First-principles data

DFT (PBE) gives the (110) surface of NaAgO (space group F-43m) (8.1 Å film) an electron affinity of 3.39 eV.
DFT (r2SCAN) predicts that the (010) surface plane of NiSi (nickel monosilicide) (space group #59) (6.6 Å slab) has a surface energy of 1.78 J/m2.
DFT (LDA) gives LiBiF6 (space group R-3) a calculated widest gap near the Fermi level of 5.530 eV and a calculated gap between filled and empty levels of 2.310 eV.
DFT (PBE) predicts that the zinc blende gallium antimonide(110) surface (13.2 Å slab) has a surface energy of 0.45 J/m2.
DFT (PBEsol) predicts that the MgAgN(010) surface (space group #62) (7.1 Å slab) has a work function of 4.32 eV.
DFT (PBEsol) predicts that the point defect N_O (next to 2 Ge and 1 Hf) in HfGe2SiO8 (space group #65) (doped with 6.25% nitrogen) has a net spin moment of the cell of 1 μB.
DFT (r2SCAN) gives InGa2Al2Sb5 (space group #8) (remark: doubtful: it includes the strain energy of another functional's geometry) a formation energy of -0.23 eV/atom.
DFT (LDA) predicts that the Ti3CN2(001) surface (space group #139) (6.4 Å slab) (remark: doubtful: it includes the strain energy of another functional's geometry) has a surface energy of 1.63 J/m2.
DFT (PBE) predicts that a 2D sheet of HfZrSeS3 (remark: doubtful: it includes the strain energy of another functional's geometry) has an energy of mixing from HfZrS4 and HfZrSe4 as such sheets of 0.433 meV/atom.
DFT (LDA) predicts that ZrSn2GeO8 (space group #82) (remark: doubtful: the cell and its end members may not have kept one structure) has an energy of mixing from Zr3GeO8 and Sn3GeO8 in the I-42m structure of 8.705 meV/atom.
PET-OMAD-S (machine-learned potential) predicts that c-boron arsenide has a volume of 13.6 Å³/atom. Experiment gives it a volume of 13.63 Å³/atom (diffraction).
rev-vdW-DF2 gives the AlB2-type lutetium diboride(11-20) surface (space group #191) (11.3 Å slab) (remark: doubtful: it includes the strain energy of another functional's geometry) a surface energy of 2.75 J/m2.
DFT (PBEsol) gives KRbMn2F6 (space group #225) (remark: not the ground state) a formation energy of -2.46 eV/atom.
DFT (r2SCAN) gives the point defect Zn_Li (3-fold site) in LiCaSn (space group #187) (substitution level 1/12) a substitution energy of -0.03 eV.
hybrid DFT (HSE06) gives Al4Ga2NP2As3 (space group #8) a calculated band gap of 0.73 eV.
r2SCAN+rVV10 predicts that the (110) surface of TiTaSi4 (space group F222) (8.3 Å film) (remark: doubtful: it includes the strain energy of another functional's geometry) has a surface energy of 2.80 J/m2.
DFT (PBEsol) gives Cu substituting for Cr in Mo3CrN4 (space group P-6m2) (1 in 4) a density of states within about 0.4 eV of the Fermi level of 0.479 states/eV per atom.
vdW-DF2 gives Mn substituting for Ni in NiSi2 (space group Fm-3m) (1 in 8) (remark: doubtful: it includes the strain energy of another functional's geometry) a substitution energy of 0.19 eV.
rev-vdW-DF2 gives a sheet of Fe2AsCl (space group P4mm) (1 layer) a calculated band gap of 0.00 eV.
DFT (PBE) gives the TiIrO4(100) surface (space group #119) (5.8 Å slab) a work function of 5.67 eV.
DFT (PBE) predicts that the Cu2Zn(100) surface (space group #12) (11.8 Å slab) has a mean distance to the nearest neighbour of 2.548 Å, a distance between the film's outermost nuclei of 10.39 Å and a shortest distance between two atoms of 2.493 Å.
DFT (PBEsol) predicts that the (100) surface of HfO2 (space group P42/nmc) (8.9 Å film) has a surface energy of 1.64 J/m2.
DFT (LDA) predicts that the point defect v_O^{0} in zircon-type BNbO4 (36-atom host supercell, chemical potentials taken from the elemental phases) has a formation energy of 5.77 eV.
PET-OMat-S (machine-learned potential) gives the PbCdTe2(11-20) surface (space group #166) (6.7 Å slab) a surface energy of 0.30 J/m2.
PET-MAD-S 1.6 (machine-learned potential) gives MnP-type iridium monosilicide a volume of 14.4 Å³/atom. Experimentally, it has a volume of 13.99 Å³/atom (diffraction).
PBE0@PBE gives a (110) thin film of InSb (indium antimonide) (thickness of about 11 Å, with substitution of the outermost Sb by As) an ionization energy of 5.25 eV.
DFT (r2SCAN) gives CuBiOTe (space group P4/nmm) (remark: doubtful: the gap is so narrow that the bands may be crossed or inverted) a calculated band gap of 0.12 eV. Experimentally, it has a band gap of 0.4 eV (approximate value).
GLLB-SC gives SnGeSb4Te8 (space group #12) a mean electron effective mass of 0.12 m_e.
DFT (PBE) predicts that rock-salt TiN (space group Fm-3m) has a density of states within about 0.2 eV of the Fermi level of 0.410 states/eV per atom and a mean Fermi velocity of 7.175 10⁵ m/s.
DFT (LDA) gives the point defect v_Sb^{0} in PbSbO2Br (space group #107) (25-atom host supercell, chemical potentials taken from the elemental phases) (remark: doubtful: it includes the strain energy of another functional's geometry) a formation energy of 4.81 eV.
SevenNet-l3i5 (machine-learned potential) gives Sc2In2AlN5 (space group #44) a volume of 11.7 Å³/atom.
DFT (LDA) gives InAlNSb (space group #160) a density of states within about 0.2 eV of the Fermi level of 0.250 states/eV per atom.